Task: estimate the DFT (r2SCAN) result for half-Heusler ScAuSn (F4̄3m, #216) (under an applied pressure of 8 GPa).
Answer: volume 21.1 A^3/atom
Measurements on ScAuSn (F-43m) at ambient pressure find a volume of 22.04 Å³/atom (diffraction).

Q: What does revTPSS give for Zr2Fe2Al (Immm) (+3% uniaxial strain along [100], other dimensions held)?
A: The density of states within about 0.2 eV of the Fermi energy is 0.730 states/eV per atom.